compound, symmetry, case, experiment, method, remark, result
La₂O₉SiTi₂, C2/m, -, -, vdW-DF-cx, doubtful: it includes the strain energy of another functional's geometry, E_f -3.42 eV/atom
gallium(III) nitride, R3m, +0.8% (0001) biaxial strain, unstrained GaN (P63mc): volume = 11.52 Å³/atom (diffraction), GFN1-xTB (tight binding), -, atomic volume 13.1 Å³/atom